First-principles data

At the MACE-MPA-0 (machine-learned potential) level, SrBi$_2$ZrO$_6$ (R-3, No. 148) shows a bulk modulus of 75 GPa. At the MS1 level, MgLa2GeO6 (C2/m) shows an atomic volume of 11.8 Å^3/atom. According to LAK, IrAg2Cu3 (P2/m) has a DOS within ~0.2 eV of E$_F$ of 0.544 states/eV per atom. According to SG4, PtAu (Pmmn, No. 59) has an E$_f$ of 0.06 eV per atom. According to PET-MAD-S 1.6 (machine-learned potential), RbTlHfF6 (P312) (remark: without LO-TO splitting) has a maximum zone-center phonon frequency (no LO-TO splitting) of 567 cm^-1. According to LDA, V3GaO6 (R3) (remark: doubtful: it includes the strain energy of another functional's geometry) has an E$_f$ of -2.43 eV per atom. At the PET-OMat-S+D3(BJ) (machine-learned potential) level, Sn5C3 (I-42m) shows an elastic modulus C$_{44}$ of 67.38 GPa, a Hill-averaged Poisson ratio of 0.261, a theoretical Vickers hardness (H$_v$, empirical model) of 7.505 GPa, a speed of sound (longitudinal, polycrystalline) of 4.844 km s⁻¹, a transverse elastic wave velocity in the polycrystal of 2.757 km s⁻¹ and a θ$_D$ from the mean sound velocity of 336.2 K. At the HSE06 level, orthorhombic lanthanum scandium oxide (uniaxially strained by -1.2% along [010]) shows a calculated direct gap E$_g$,dir of 5.810 eV. When unstrained LaScO3 (Pnma) is measured, the band gap is 6.0 eV (onset of optical conductivity). According to r2SCAN+D4, AISe (AgInSe$_2$) (R-3m, No. 166) ((11-20) in-plane biaxial strain of +1.5%, no out-of-plane cell relaxation) has a calculated bandgap of 0.00 eV. Experiment gives unstrained AgInSe2 (I-42d) a band gap of 1.18 eV. According to LDA, Zn$_5$S$_3$SeTe (R3m, No. 160) (-1.5% isotropic strain within the (10-10) plane) has an atomic volume of 20.6 Å^3/atom. At the SG4 level, Cs$_2$SeF$_2$Cl$_4$ (I4/mmm, No. 139) shows a m$_e$* of 0.94 mₑ. At the PBEsol level, Ga$_3$Al$_2$Bi$_3$Sb$_2$ (C2, No. 5) shows a highest phonon frequency at q = 0 for the cell used in the calculation of 291.8 cm^-1 and a mixing energy relative to Ga$_3$Al$_2$Sb$_5$ and Ga$_3$Al$_2$Bi$_5$ in the C2 structure of 6.379 meV per atom.